Simulation summary

At the r²SCAN level, the (011) facet of WLa₂SrO₇ (space group #14) shows an E_surf of 0.87 J m⁻². At the r²SCAN+U level, V₂MgO₅ (space group #63) (remark: without scattering by spins) shows a BTE-calculated LTC along the a axis at 300 K using r2SCAN+U of 6.92 W m-1 K-1, a b-axis κL at 300 K from the phonon BTE with r2SCAN+U of 4.82 W m-1 K-1, a κph ∥ c (300 K, BTE, r2SCAN with Hubbard U) of 7.23 W m-1 K-1, a r2SCAN+U Boltzmann-transport lattice thermal conductivity κl along the highest-κ direction at 300 K of 7.23 W m-1 K-1 and an average lattice thermal conductivity of the isotopically pure crystal at 300 K (BTE, r2SCAN+U) of 6.34 W m-1 K-1. At the r²SCAN level, Suzuki-type Li6MgBr8 (space group Fm-3m) shows a bulk modulus B0 of 25 GPa. At the r²SCAN level, RhEu₂H₆ (space group #225) shows a TD-DFT optical penetration depth δp at λ = 30.4 nm of 21.0 nm, a TD-DFT optical penetration depth δp at λ = 58.4 nm of 12.9 nm, a reflectivity at 30.4 nm (TDDFT) of 0.89 % and a reflectivity at 58.4 nm (TDDFT) of 3.05 %. According to r²SCAN, LaBa₄O₅ (space group #79) has a r2SCAN square-wire resistivity ρ (w = 8 nm, T = 300 K, any SOC correction included) of 73.2 micro-ohm cm, a Drude relaxation time at 300 K (r2SCAN, with any spin-orbit correction) of 12.5 fs, a r2SCAN Ziman electron-phonon resistivity at 77 K, SOC-corrected where applicable of 6.20 micro-ohm cm, an unscreened plasma frequency (r2SCAN, spin-orbit corrected where applicable) of 2.82 eV, a d ln ρe-ph/dT at T = 300 K (r2SCAN, SOC-corrected where applicable) of 0.384 % per K and a resistivity anisotropy ρ_max/ρ_min of 1.23. According to HSE, CsYTe4 (space group P4/nbm) has a computed smallest valence-to-conduction band separation at the same k-point of 1.50 eV. According to HSE, CuY₂Se (space group #166) has a computed band gap of 0.00 eV. At the r²SCAN level, ilmenite-type ZnGeO₃ shows a static dielectric constant ε0 of 14.1. According to r²SCAN's bands fitted to HSE06's (with spin-orbit coupling), ScCu₂YTe₄ (space group #10) has an energy gap Eg of the band structure used, at the HSE06+SOC level of 0.49 eV. According to r²SCAN, PdY₂Sb₂ (space group #115) has a mean atomic volume of 26.5 Å^3/atom. According to r²SCAN+rVV10, La3Sb2O (space group Pnma) has a bulk modulus B0 of 60 GPa. At the r²SCAN level, perovskite SnCaO₃ shows a phonon thermal conductivity κph in the direction where it is highest, from the Boltzmann equation with r2SCAN at 300 K of 7.06 W m-1 K-1. At the r²SCAN level, Al₄RaO₇ (space group #62) shows a G of 40 GPa and a modulus of elasticity of 97 GPa. According to strained cells' levels (r²SCAN, without spin-orbit coupling), Ni₃Ta₂Se₈ (space group #55) has a DP constant for holes of 1.3 eV. According to G0W0@r²SCAN, BaTaSe3 (space group P63/mmc) has a G0W0/r2SCAN relative band narrowing at EF of -5 %, a G0W0 occupied bandwidth (r2SCAN starting point) of 7.26 eV and a Z(EF) from r2SCAN-based G0W0 of 0.642. At the HSE level, Nb₄Sr₅O₁₅ (space group #165) shows a mean atomic volume of 13.3 Å^3/atom. Experiment gives it a volume of 13.30 Å³/atom (293 K, diffraction).